CaZrF6 in R-3, at the lattice parameters of CaTiF6; PBEsol; lowest q = 0 optical phonon frequency ν_opt (minus sign if imaginary) 61.02 cm⁻¹; mean high-frequency relative permittivity 2.087; n_∞ (orientational average) 1.444; signed birefringence (n_ε − n_ω) -0.004
NiAuAgIn in I-4m2; RPA@r²SCAN; formation energy per atom -0.1 eV per atom
tetragonal YSi2, [100] axis strained uniaxially by -3%; HISS; N(E) within ~0.2 eV of E_F 0.275 states/eV per atom; σ_uniaxial (tensile > 0) -4.322 GPa
Mg2AsN3 in Cmc2_1; PBEsol; bulk elastic modulus 137 GPa
Rh2In2Sn in P-3m1, +3% biaxial strain in the (0001) plane, other dimensions held; HSE06; lowest q = 0 optical phonon frequency ν_opt (minus sign if imaginary) 92.13 cm⁻¹
Al5As3Sb2 in R3m, on the lattice of Ga5As3Sb2; r²SCAN (remark: without LO-TO splitting); highest-frequency Γ mode without LO–TO splitting 383 cm⁻¹
ZrTi3Ta4Si4 in I4mm; PET-OMat-S (machine-learned potential); maximum zone-centre phonon frequency ω_max of the modelled cell 390.0 cm⁻¹; mixing energy relative to ZrTaSi and TiTaSi in the P4/nmm structure 11.53 meV per atom
Sr2K2NiO2Se2 in I4/mmm; r²SCAN+rVV10; formation energy per atom -1.7 eV per atom
Y2Si3 in Imm2; rSCAN; formation energy per atom -0.7 eV per atom
LaNiPdAs2 in I-4m2, +0.5% biaxial strain in the (110) plane; MACE-MPA-0 (machine-learned potential); lowest q = 0 optical phonon frequency ν_opt (minus sign if imaginary) -35.20 cm⁻¹
Ba2CaSnSe3S in Pm; PBEsol; cell length a 7.548 Å; lattice parameter b 4.366 Å; lattice constant c 7.633 Å; density ρ 4.913 g/cm³; mean NN distance 3.000 Å; β angle of the conventional unit cell 109.3 degrees
TiRu4 in I4/m; PET-MAD-S 1.6 (machine-learned potential); elastic tensor component C44 141.3 GPa; polycrystalline Poisson's ratio ν (Hill average) 0.315; longitudinal acoustic velocity (polycrystalline average) 5.884 km/s; v_t (polycrystal) 3.059 km/s; elastic Debye temperature θ_D 422.9 K
B3 BeS; r²SCAN; average κ_L at 300 K 151.0 W/m·K; Tr(κ_L)/3 at 300 K with zero isotopic mass variance 163.8 W/m·K
InGe2 in C2/m; LDA; formation energy per atom 0.2 eV per atom
FeNiP in P4/nmm; LDA; N(E) within ~0.2 eV of E_F 0.896 states/eV per atom; spin polarisation in the vicinity of the Fermi level -68.68 %; maximum local spin moment 1.086 μB
BaSr3Au4Sn2 in C2; PBEsol; N(E) within ~0.4 eV of E_F 0.373 states/eV per atom; shear modulus (VRH average) 22.24 GPa; E_VRH 58.52 GPa; maximum zone-centre phonon frequency ω_max of the modelled cell 134.9 cm⁻¹; mixing energy relative to Ba2Au2Sn and Sr2Au2Sn in the Immm structure 5.347 meV per atom; polycrystalline Poisson's ratio ν (Hill average) 0.316
Au3Ag in Cmmm; MACE-MPA-0 (machine-learned potential); mean atomic volume 18 Å^3/atom
ordered SnS1.5Se0.5 in P-1, +0.8% biaxial strain parallel to (100); r²SCAN+D3(BJ); cell length a 6.459 Å; lattice parameter b 7.458 Å; lattice constant c 7.459 Å; density ρ 4.676 g/cm³; mean NN distance 2.599 Å; smallest first-neighbour distance of selenium 2.690 Å
CsGaTe2 in P4_2/m; r²SCAN; lowest q = 0 optical phonon frequency ν_opt (minus sign if imaginary) 16.92 cm⁻¹; mean high-frequency relative permittivity 3.569; n_∞ (orientational average) 1.889
Fe in Fm-3m, at a pressure of 2.5 GPa; PBEsol (remark: doubtful); mean atomic volume 10 Å^3/atom [observed: Fe (Fm-3m) at ambient pressure: volume = 11.58 Å³/atom (diffraction)]
TiSn3S5Se3 in R3m, at the lattice parameters of ZrSn3S5Se3; HSE06; mean NN distance 2.545 Å; Ti-site bond length averaged over the 6 nearest neighbours 2.553 Å
Nb5In in P4/mmm, +2.4% biaxial strain parallel to (001); PBEsol; mean atomic volume 19 Å^3/atom
ordered BBr0.5I2.5 in Pm, at a pressure of 8 GPa; r²SCAN+rVV10; computed minimum direct band gap 2.022 eV
CrFe2ScN in P4/mmm; PBEsol; mean atomic volume 11 Å^3/atom
W2SiGe3 in C2, on the lattice of Ti2SiGe3; LDA; N(E) within ~0.2 eV of E_F 0.389 states/eV per atom
Cs2Na3LiBiAs in Pm; PET-OMat-S (machine-learned potential); lowest q = 0 optical phonon frequency ν_opt (minus sign if imaginary) 26.84 cm⁻¹
V3Zn4 in P6/mmm; vdW-DF-cx; mean atomic volume 14 Å^3/atom
AlBP2 in Pmn21, +1.6% uniaxial strain along [001]; r²SCAN; mean atomic volume 16 Å^3/atom
Hf3GaN2 in Immm; PBEsol; N(E) within ~0.2 eV of E_F 0.284 states/eV per atom
PtNi2Ga in P4/mmm; HISS (remark: doubtful: it relaxed to a cell whose proportions differ from the given one's by over 8%); N(E) within ~0.2 eV of E_F 0.298 states/eV per atom; spin polarisation in the vicinity of the Fermi level -26.24 %; maximum local spin moment 0.856 μB
Al5Ga in Cmmm; r²SCAN+D3(BJ); formation energy per atom 0.0 eV per atom
CaGa2Se4 in Cccm; PBEsol; v_t (polycrystal) 2.144 km/s; elastic Debye temperature θ_D 244.2 K